mBEEF gives TaHf6 (I4/mmm) a cell volume per atom of 21 Å³/atom.
r²SCAN gives PdSn4 (Ccce) a cell volume per atom of 24 Å³/atom. Experiment gives it a volume of 23.55 Å³/atom (diffraction).
PBEsol gives monoclinic AlBMn (C2/m, no. 12) a cell volume per atom of 10 Å³/atom.
PBEsol predicts that hexagonal AsC<sub>2</sub>CuMn<sub>4</sub> (P-6m2, no. 187) has a cell volume per atom of 11 Å³/atom.
r²SCAN predicts that reidite (zirconium silicate) ((110) biaxial strain, ε = -0.75%) has a cell volume per atom of 10 Å³/atom. As measured, unstrained ZrSiO4 (I41/a) has a volume of 9.81 Å³/atom (diffraction).
PBE+U gives orthorhombic erbium nickelate a cell volume per atom of 11 Å³/atom. Experiment gives ErNiO3 (P21/c) a volume of 10.52 Å³/atom (diffraction).
rVV10 predicts that triclinic C<sub>16</sub>H<sub>11</sub>ClO (P1, no. 1) has a cell volume per atom of 10 Å³/atom. When it is measured, the volume is 10.22 Å³/atom (100 K, diffraction).
PBEsol gives monoclinic Cd<sub>8</sub>S<sub>6</sub>SeTe (Pm, no. 6) a cell volume per atom of 26 Å³/atom.
PBEsol gives tetragonal C<sub>2</sub>CuRb (P4<sub>2</sub>/mmc, no. 131) a cell volume per atom of 25 Å³/atom. As measured, it has a volume of 25.13 Å³/atom (diffraction).
r²SCAN+D3(BJ) gives triclinic C<sub>18</sub>H<sub>12</sub>N<sub>2</sub>O<sub>2</sub> (P-1, no. 2) a cell volume per atom of 9 Å³/atom. Experimentally, it has a volume of 9.83 Å³/atom (diffraction).
PBEsol predicts that monoclinic Ca<sub>2</sub>O<sub>8</sub>SnTi<sub>2</sub> (C2/m, no. 12) (-1.5% [001] uniaxial strain) has a cell volume per atom of 13 Å³/atom.
MACE-MPA-0+D3(BJ) (machine-learned potential) gives TeAs2 (P-3m1) (-0.75% uniaxial strain along [1-100]) a cell volume per atom of 24 Å³/atom.
r²SCAN+D3(BJ)-ATM gives C14H16Cl2N2O6 (P-1) (at 2 GPa) a cell volume per atom of 9 Å³/atom. As measured, C14H16Cl2N2O6 (P-1) at ambient pressure has a volume of 9.91 Å³/atom (180 K, diffraction).
r²SCAN+rVV10 gives rhombohedral Bi<sub>2</sub>Ge<sub>2</sub>S<sub>2</sub>Te<sub>3</sub> (R3m, no. 160) ((0001) biaxial strain, ε = -0.8%) a cell volume per atom of 28 Å³/atom.
PBEsol predicts that rhombohedral BiCsSSe (R3m, no. 160) ((0001) biaxial strain, ε = +0.8%) has a cell volume per atom of 32 Å³/atom.
MACE-MPA-0 (machine-learned potential) gives tetragonal Co<sub>2</sub>GeNiSi<sub>2</sub> (P4/mmm, no. 123) a cell volume per atom of 11 Å³/atom.
PBEsol predicts that orthorhombic Po<sub>2</sub>Rb<sub>2</sub>Sn (Ibam, no. 72) has a cell volume per atom of 47 Å³/atom.
r²SCAN gives cubic Au<sub>3</sub>NbTe<sub>4</sub> (P-43m, no. 215) a cell volume per atom of 31 Å³/atom.
PBEsol gives tetragonal GeLi<sub>2</sub>MgS<sub>4</sub> (I-42m, no. 121) a cell volume per atom of 20 Å³/atom.
PET-OMat-S (machine-learned potential) predicts that rhombohedral CdIn<sub>4</sub>P<sub>4</sub>S (R3m, no. 160) has a cell volume per atom of 26 Å³/atom.
PBEsol gives rhombohedral Rh<sub>3</sub>Te<sub>2</sub> (R32, no. 155) a cell volume per atom of 19 Å³/atom. As measured, Rh3Te2 (Cmcm) has a volume of 17.70 Å³/atom (diffraction).
PBEsol predicts that PbSn2HgS4 (Cmmm) has a cell volume per atom of 23 Å³/atom.
PBEsol gives SnGeSeTe (Pmmm) (at 1 GPa) a cell volume per atom of 26 Å³/atom.
HSE06 predicts that tetragonal BaPbTe<sub>2</sub> (P4/mmm, no. 123) has a cell volume per atom of 39 Å³/atom.